DFT results

crystal & symmetry & system & method & remark & result & lab value \\
\hline
LaBrI$_2$ & #11 & neutral missing I atom (site 2 of 2), 32-atom cell & PBEsol & - & total spin moment per cell 0.994 μ_B; maximum local spin moment 0.155 μ_B & - \\
CaZnP (001) surface & #12 & 12.5 Å film & r2SCAN & - & average nearest-neighbor distance 2.608 angstrom; distance between the top and bottom atomic planes of the slab 9.849 angstrom; closest atom–atom distance 2.465 angstrom & - \\
SrTcO$_3$ (100) surface & #12 & 18.2 Å film & HISS & - & theoretical minimum direct band gap 2.083 eV & - \\
Pd$_2$Au$_8$Ag & - & thin film exposing the (110) face, about 8 Å thick (on the ordered crystal's own axes), with Hg for the outermost Au & N12 & doubtful & DOS near E$_F$ (about ±0.2 eV) 0.307 states/eV per atom & - \\
inverse trirutile WV$_2$O$_6$ & - & - & SOGGA & - & DOS near E$_F$ (about ±0.4 eV) 0.514 states/eV per atom; spin polarisation of the electronic states near the Fermi level 77.29 %; maximum local spin moment 1.691 μ_B & ordered moment 0.9 μB (for V, neutron powder diffraction) \\
CaHOAt (010) surface & #12 & 6.2 Å film & HSE06 & - & theoretical minimum direct band gap 4.168 eV & - \\
W3Mo3RhPt & P-4m2 & neutral Pt vacancy, 32-atom cell, from the pure elements & PBEsol & - & E$_f$ 4.35 eV & - \\
Sn$_8$Ge$_3$Si$_5$ & #6 & As dopant on a Sn site (site 2 of 8), 1 in 16 & LDA & doubtful: it includes the strain energy of another functional's geometry & energy of substitution 0.12 eV & - \\